DFT results

## CuFe$_{3}$O$_{6}$ (space group C2)
r2SCAN results
volume: 11 Å³/atom

## LiAu$_{2}$Sn (space group P6$_{3}$/mmc)
r2SCAN results
volume: 19 Å³/atom

## Ra$_{2}$Mn$_{2}$O$_{5}$ (space group I4/mmm)
r2SCAN results
volume: 15 Å³/atom

## GdAlF$_{6}$ (space group R-3)
r²SCAN+rVV10 results
volume: 13 Å³/atom

## (NH$_{4}$)$_{2}$B$_{4}$O$_{7}$·H$_{2}$O (space group Cc)
r²SCAN+rVV10 results
volume: 9 Å³/atom

## NaAlSe$_{2}$ (space group I4/mcm)
PBE results
volume: 24 Å³/atom
experiment: NaAlSe2 (C2/c): volume 24.88 Å³/atom (diffraction)

## HfGeTe (space group P4/nmm)
PBE results
volume: 22 Å³/atom
experiment: volume 21.22 Å³/atom (diffraction)

## TlReOCl$_{5}$ (space group Cc)
r²SCAN+rVV10 results
volume: 24 Å³/atom